Calculated properties

Ge1 Pt1 Ru1 Si1 (space group P21) was studied in r2SCAN+rVV10 (remark: doubtful: it includes the strain energy of another functional's geometry), where its formation energy from the elements equals -0.38 eV atom⁻¹. Within SevenNet-l3i5 (machine-learned potential), ordered Hf0.5Zr0.5 (space group P-6m2) (-1% biaxial strain parallel to (0001)) is found to have an energy difference ΔE with respect to the unstrained lattice of 1.369 meV/atom and a direction-averaged in-plane stress σ_ip (positive for tension) of -0.913 GPa. MnP-type NiSi (space group Pnma) was studied in DFT (PBEsol), where its density of states N(E) averaged over approximately E_F ± 0.2 eV equals 0.257 states/eV per atom. F6 K2 Mg1 Sn1 (space group C2/m) was studied in hybrid DFT (HSE06), where its calculated minimum vertical band gap equals 4.048 eV. Sc2O3 (space group R-3c) (-2% uniaxial strain along [0001]) was studied in DFT (PBEsol), where its mean atomic volume equals 11.5 Å³/atom. Measurements on unstrained Sc2O3 (Ia-3) find a volume of 11.96 Å³/atom (diffraction). Within MS2, La1 Nb1 O4 (space group P-4m2) is found to have a mean atomic volume of 12.6 Å³/atom. In experiments on La1 Nb1 O4 (C2/c), the volume is 13.85 Å³/atom (diffraction). ordered AgTa0.5Nb0.5O3 (space group R3) was studied in RPBE, where its mean atomic volume equals 13.0 Å³/atom. Within DFT (PBE), ordered ScVGe0.5Si0.5 (space group P4mm) ([100] axis strained uniaxially by -1%) is found to have a mean atomic volume of 16.9 Å³/atom. Within PET-OMat-S (machine-learned potential), ordered LiAlSi0.5Ge1.5O6 (space group P1) ([100] axis strained uniaxially by -0.8%) is found to have an energy difference ΔE with respect to the unstrained lattice of 0.358 meV/atom and a stress along the uniaxial loading direction (positive for tension) of -1.311 GPa. Zr2Ni8AgGa (space group R3m) (-1% biaxial strain in the (0001) plane) was studied in SevenNet-l3i5 (machine-learned potential), where its energy difference ΔE with respect to the unstrained lattice equals 2.385 meV/atom and its direction-averaged in-plane stress σ_ip (positive for tension) equals -2.937 GPa. Within DFT (r2SCAN), Al1 C3 Ti2 W2 (space group P3m1) (+0.5% biaxial strain parallel to (0001)) is found to have a length of lattice vector a of 3.063 Å, a c of 23.64 Å, a mass density of 9.104 g/cm^3, a mean nearest-neighbor separation of 2.215 Å, a distance from aluminum to the closest atom in its first coordination shell of 2.779 Å and a largest Al–ligand distance in the first coordination shell of 3.063 Å. Within PBE+U, Cr1 O4 Sc1 Sr1 (space group Pnma) is found to have a largest on-site spin moment of 2.840 Bohr magnetons.